First-principles data

Within DFT (r2SCAN), ScNbO in P4/nmm, tetragonal is found to have a volume of 13.9 Å³/atom.

Within DFT (r2SCAN), Na2Li3Si2H13 in P-1 is found to have a volume of 9.4 Å³/atom.

Eu(N$_3$)F in P4/nmm, tetragonal was studied in DFT (r2SCAN), where its density equals 5.11 g/cm³, its energy above competing phases equals 124 meV/atom and its cohesive energy equals 4.84 eV/atom.

Ra$_3$Nb$_2$O$_8$ in R-3m, rhombohedral was studied in r²SCAN+rVV10, where its volume equals 18.2 Å³/atom.

Within DD-r²SCANH with spin-orbit coupling, BaGe$_2$S$_5$ in Fd-3m, cubic is found to have an excess of the least direct gap over the band gap by DD-r2SCANH of 0.00 eV.

Within DFT (r2SCAN), Fe2NiPd2Pt3 in Pmm2 is found to have a volume of 14.0 Å³/atom.

Within DFT (r2SCAN), WO$_2$ in P2$_1$, monoclinic is found to have a bulk modulus of 252 GPa.

tetragonal BiOI was studied in vdW-DF-cx, where its volume equals 24.2 Å³/atom. As measured, BiOI (P4/nmm) has a volume of 24.34 Å³/atom (295 K, diffraction).

Ba$_2$CoRhN$_2$ in P-3m1, trigonal was studied in r²SCAN+rVV10, where its bulk modulus equals 64 GPa.

ReZn in R-3m, rhombohedral was studied in DFT (r2SCAN), where its density equals 14.36 g/cm³, its cohesive energy equals 4.45 eV/atom and its states at Fermi level equals 0.34 per eV per atom.

Within hybrid DFT (HSE06), RbU2O6 in Cmcm is found to have a calculated least direct gap of 2.93 eV.

Li2AgAlP2 in P-4m2 was studied in DFT (r2SCAN), where its volume equals 16.4 Å³/atom.

Within DFT (r2SCAN), KNaThF$_6$ in P-3, trigonal is found to have a density of 5.03 g/cm³, an energy above competing phases of -7 meV/atom and a cohesive energy of 5.33 eV/atom. Experiment gives KNaThF6 (P-3) a density of 4.985 g/cm³ (direct density measurement).

Hf$_2$ReCu in Fm-3m, cubic was studied in DFT (r2SCAN), where its formation energy equals -0.30 eV/atom.

Within an optimally tuned hybrid with spin-orbit coupling, Cs2PdI4 in P4/mmm is found to have a calculated band gap of 3.08 eV.

Cs3Na(CN)2 in P-3m1 was studied in hybrid DFT (HSE06), where its calculated least direct gap equals 0.74 eV.

AcCuS$_2$ in Cmc2$_1$, orthorhombic was studied in hybrid DFT (HSE06), where its calculated least direct gap equals 1.01 eV.

S3O4Cl4 in P1 was studied in rev-vdW-DF2, where its energy above competing phases equals 103 meV/atom.

Within DFT (r2SCAN), NaGdCu$_6$O$_8$ in Pm-3, cubic is found to have a density of 6.72 g/cm³, an energy above competing phases of 15 meV/atom and a cohesive energy of 4.50 eV/atom.

LiCoTiBr6 in C2 was studied in r²SCAN+U, where its density equals 4.06 g/cm³ and its energy above competing phases equals 1 meV/atom.

Within DFT (PBE), Zr$_4$CrSi$_3$ in I4/mcm, tetragonal is found to have a density of 5.96 g/cm³, an energy above competing phases of 86 meV/atom, a cohesive energy of 6.04 eV/atom and a states at Fermi level of 0.57 per eV per atom.

LuPt$_6$AgB$_2$ in P6/mmm, hexagonal was studied in DFT (r2SCAN), where its bulk modulus equals 205 GPa.

Within r²SCAN with spin-orbit coupling, TlAgSe in P4/nmm, tetragonal (temperature: 300, doping: 20) is found to have a conductivity mass with 10²⁰ electrons per cm³ at 300 K of 0.20 mₑ, a peak power factor with electrons at 300 K for 10 fs of 8.0 μW/(cm K²), a peak power factor with electrons at 300 K for 10 fs along the best axis of 9.0 μW/(cm K²), a conductivity mass with 10²⁰ holes per cm³ at 300 K of 0.56 mₑ, a peak power factor with holes at 300 K for 10 fs of 40.7 μW/(cm K²) and a peak power factor with holes at 300 K for 10 fs along the best axis of 56.0 μW/(cm K²).

CaSi$_2$CN$_2$ in Cmc2$_1$, orthorhombic was studied in DFT (r2SCAN), where its formation energy equals -0.96 eV/atom.

Within r²SCAN+U, Cs2VBr6 in I4/mmm is found to have a density of 4.22 g/cm³ and an energy above competing phases of 9 meV/atom.

Pb(OH)I in C2/m, monoclinic was studied in DFT (r2SCAN), where its magnetic moment equals 0.00 μB/atom.

Within r²SCAN with spin-orbit coupling, CdTe is found to have a band gap with spin-orbit coupling in r2SCAN of 0.96 eV. When it is measured, the band gap is 1.5 eV (zinc blende).

LaRu$_2$ in P6$_3$/mmc, hexagonal was studied in DFT (PBEsol), where its magnetic moment equals 0.00 μB/atom.

Within the learned potential PET-MAD, at its own relaxed structure and not DFT's, CsNb2ON3 in Cm is found to have a volume, as a learned potential alone relaxes it of 16.82 Å³ per atom, a formation energy, as a learned potential alone relaxes it of -1.391 eV per atom and an energy above rivals, as a learned potential alone relaxes it of 61 meV per atom.

Within DFT (r2SCAN), CsLi$_3$Te$_2$ in P4/nmm, tetragonal is found to have a volume of 29.1 Å³/atom.

MnFeO$_2$ in P4/mmm, tetragonal was studied in r²SCAN+U, where its magnetic moment equals 0.00 μB/atom.

AlB2-type ZrB2 in P6/mmm was studied in DFT (PBE), where its density equals 6.07 g/cm³, its energy above competing phases equals -353 meV/atom, its cohesive energy equals 7.25 eV/atom and its states at Fermi level equals 0.10 per eV per atom. In experiments on it, the density is 6 g/cm³ (C32, experimental, not X-ray) and the cohesive energy is 484.15 kcal/mol (derived from the formation enthalpy).